According to r2SCAN0, europium oxysulfate (space group #15) has an average volume per atom of 12.2 Å³ per atom. When it is measured, the volume is 12.36 Å³/atom (diffraction).

At the r2SCANh level, orthorhombic bixbyite manganese sesquioxide shows an a-axis lattice constant of 9.387 Å, a b lattice parameter of 9.444 Å and a c-axis lattice parameter of 9.358 Å. When Mn2O3 (Pbca) is measured, a = 9.405, b = 9.423, c = 9.416 Å (diffraction, on the paper's own axes).

According to vdW-DF-cx, rock-salt RbF (space group Fm-3m) (remark: without LO-TO splitting) has a highest phonon wavenumber at q = 0 (without LO–TO splitting) of 150 cm-1. Experiment gives RbF (Fm-3m) a highest zone-centre phonon of 156 cm⁻¹ (far-infrared reflection).

According to r2SCAN+rVV10, chromium gallium carbide (space group #194) has an elastic stiffness coefficient c33 of 291 GPa, an elastic stiffness coefficient c44 of 105 GPa and an elastic stiffness coefficient c66 of 85.4 GPa.

At the r2SCAN+rVV10 level, FeBr2 (space group P-3m1) (remark: in its own antiferromagnetic order) shows a magnetic moment per atom of 0.00 μB per atom. When it is measured, the saturation moment per atom is 1.416 μB (in a saturating field, 4.2 K, magnetization above the metamagnetic transition at 3.15 T).

According to revPBE, corundum-type Ti2O3 (space group R-3c) has a spin contribution to the Ti magnetic moment of 0.00 Bohr magnetons.

According to r2SCANh, Ag3CuS2 (space group I41/amd) has an a-axis lattice constant of 8.648 Å and a c-axis lattice parameter of 11.890 Å. In experiments on Ag3CuS2 (I41/amd), a = 8.673, c = 11.756 Å (jalpaite).

According to MS2, Reuss's bound, as under hydrostatic pressure, alpha-quartz-type gallium arsenate has a B0 of 35 GPa.